With PBE, we obtain for β-quartz GeO₂ a V/N of 16.9 Å3/atom. As measured, GeO2 (P42/mnm) has a volume of 9.21 Å³/atom (diffraction). Calculations on YPb₃ (space group Pm-3m) with PBEsol yield a V/N of 27.6 Å3/atom. In experiments on it, the volume is 27.89 Å³/atom (diffraction).